Simulation summary

ScCu₃In₂O₆ (P3̄m1) was studied in r²SCAN (remark: doubtful), where its lattice thermal conductivity perpendicular to the c axis at 300 K equals 19.86 W m-1 K-1.

Zr₃GeO₈ (I4̄2m) was studied in GGA-PBEsol (remark: doubtful: two programs disagree under PBEsol), where its lattice thermal conductivity perpendicular to the c axis at 300 K equals 4.447 W m-1 K-1.

Within r²SCAN, BeCd₂Hg₃Te₆ (P3m1) (remark: doubtful) is found to have a lattice thermal conductivity perpendicular to the c axis at 300 K of 0.797 W m-1 K-1 and a c-axis phonon thermal conductivity κph at T = 300 K of 0.651 W m-1 K-1.

Within r2SCAN+D3(BJ), 1T-tin(IV) selenide (P3̄m1) is found to have a lattice thermal conductivity perpendicular to the c axis at 300 K of 9.766 W m-1 K-1. When it is measured, the thermal conductivity is 6.9 W/(m K) (single crystal, in the basal plane, 300 K, laser flash).

Within GGA-PBEsol, BaAlBO₃F₂ (P6₃/m) (remark: doubtful) is found to have a lattice thermal conductivity perpendicular to the c axis at 300 K of 2.432 W m-1 K-1.

Ga₂PBi (P4̄m2) was studied in GGA-PBEsol (remark: doubtful: two programs disagree under PBEsol), where its lattice thermal conductivity perpendicular to the c axis at 300 K equals 10.02 W m-1 K-1.

ScAuO2 (R-3m) was studied in GGA-PBEsol (remark: doubtful: two programs disagree under PBEsol), where its lattice thermal conductivity perpendicular to the c axis at 300 K equals 9.674 W m-1 K-1 and its c-axis phonon thermal conductivity κph at T = 300 K equals 12.44 W m-1 K-1.

Zn₂SO (P4̄m2) was studied in GGA-PBEsol, where its lattice thermal conductivity perpendicular to the c axis at 300 K equals 18.82 W m-1 K-1, its c-axis phonon thermal conductivity κph at T = 300 K equals 14.07 W m-1 K-1 and its κl,avg (300 K, no isotope scattering) equals 17.95 W m-1 K-1.

Within GGA-PBEsol, SrIn₂P₂ (P6₃/mmc) (remark: doubtful) is found to have a lattice thermal conductivity perpendicular to the c axis at 300 K of 8.061 W m-1 K-1.

α-germanium monotelluride (R3m) (under biaxial strain of -2.4% in the (101̄0) plane) was studied in PET-OMAD-S (machine-learned potential) (remark: doubtful: a label or description may not fit the structure that was computed), where its lattice thermal conductivity perpendicular to the c axis at 300 K equals 6.111 W m-1 K-1 and its c-axis phonon thermal conductivity κph at T = 300 K equals 7.116 W m-1 K-1. As measured, GeTe (rhombohedral, R3m) has a thermal conductivity of 3.37 W/(m K) (polycrystal, 7.8e+20 carriers per cm³, 298 K, lattice part). As measured, unstrained GeTe (R3m) has a thermal conductivity of 4.4 W/(m K).

Within r²SCAN, Mg₄CdZnO₆ (P3̄m1) is found to have a lattice thermal conductivity perpendicular to the c axis at 300 K of 11.63 W m-1 K-1.

ZnO (zinc(II) oxide) was studied in r²SCAN (remark: doubtful: two programs disagree under PBEsol), where its lattice thermal conductivity perpendicular to the c axis at 300 K equals 47.60 W m-1 K-1. As measured, ZnO (P63mc) has a thermal conductivity of 60 W/(m K) (wurtzite, in the basal plane).

ordered ZnSe₀.₅S₀.₅ (P4̄m2) (3/3 superlattice) was studied in GGA-PBEsol, where its lattice thermal conductivity perpendicular to the c axis at 300 K equals 15.42 W m-1 K-1, its c-axis phonon thermal conductivity κph at T = 300 K equals 11.99 W m-1 K-1 and its κl,avg (300 K, no isotope scattering) equals 14.88 W m-1 K-1.

CdHgSe2 (P3m1) (3 + 3 superlattice) was studied in GGA-PBEsol, where its lattice thermal conductivity perpendicular to the c axis at 300 K equals 1.466 W m-1 K-1.

Within r²SCAN, 2H-gallium(III) arsenide (under biaxial strain of -1.5% in the (112̄0) plane) is found to have a lattice thermal conductivity perpendicular to the c axis at 300 K of 40.92 W m-1 K-1. As measured, unstrained GaAs (F-43m) has a thermal conductivity of 0.46 W/(cm K) (high resistivity).

Within r²SCAN, AgCuIn2S4 (I-4) (remark: doubtful) is found to have a lattice thermal conductivity perpendicular to the c axis at 300 K of 2.732 W m-1 K-1.